Computed values

Cr2NCl (P3m1), (11-20) surface, 9.4 Å film by PBEsol => electron work function 4.60 eV
TiSnS4 (C2/m), sheet, 2 layers by LDA => electron work function 6.35 eV
Ge₂SiC (P3m1), (11-20) surface, 5.4 Å film by RPBE => electron work function 4.88 eV
GeSb₂Se₂Te₂ (R-3m), (11-20) surface, 8.5 Å film by PBE => electron work function 4.23 eV
CuAl2-type chromium diantimonide (I4/mcm), (101) surface, 4.2 Å film by PBEsol => electron work function 3.98 eV
NbTiCN (R3m), (11-20) surface, 4.6 Å film by PBE => electron work function 3.79 eV
layered lithium cobalt dioxide, (11-20) surface, 8.5 Å film by PBE => electron work function 4.41 eV; vs observed: LiCoO2 (R-3m): work function 4.36 eV (p-type)
ordered Zr₀.₅Ti₀.₅Se₂ (P2/m), nanosheet, 2 layers by LDA => electron work function 5.52 eV
ZrOs2 (P63/mmc), (10-10) surface, 4.5 Å film by LDA => electron work function 3.62 eV
titanium(IV) selenide, nanosheet, under +3% of biaxial strain in its plane by PBEsol => electron work function 5.40 eV
rock-salt LaP (Fm-3m), (001) surface, 9.1 Å film by WC => electron work function 3.71 eV
SnHfS₂Se₂ (Pm), nanosheet, 1 layer by PBE (remark: doubtful) => electron work function 5.96 eV
GaMo₄S₈ (F-43m), (001) surface, 4.8 Å film by AM05 => electron work function 4.62 eV
Ni3Sn-type Mg₀.₇₅Cd₀.₂₅, (0001) surface, 5.1 Å film by PBE => electron work function 3.77 eV
MnMgGe, thin (001)-oriented layer, about 13 Å thick by PBEsol => electron work function 3.57 eV
half-Heusler hafnium nickel stannide, (110) surface, 10.8 Å film by PW91 => electron work function 4.00 eV
Bi3SbSe3Te3, I substituting for Se (next to 3 Bi) in a sheet, 1 in 6 by revPBE => electron work function 4.23 eV
titanium digermanide (Immm), (010) surface, 7.0 Å film by PBEsol => electron work function 4.30 eV
ditantalum carbide, thin (10-10)-oriented layer, about 11 Å thick, with W for the outermost Ta by PBE => electron work function 4.02 eV
cobalt monoaluminide (R-3m), (10-10) surface, 3.9 Å film by revPBE => electron work function 3.93 eV
WSSe, Bi substituting for S in a sheet, 1 in 12 by PBE (remark: doubtful) => electron work function 5.20 eV
Sr, (311) film, about 8 Å thick by rSCAN => electron work function 2.64 eV
TiNiSi2 (Pmmn), (100) surface, 3.8 Å film by PBEsol => electron work function 4.72 eV
Sn₄Pt (Ccce), (001) surface, 6.5 Å film by PBE => electron work function 4.10 eV; vs observed: Sn4Pt (orthorhombic Sn4Pt, Ccce): work function 4.7 eV (film, (010) face, photoemission secondary electron cut-off)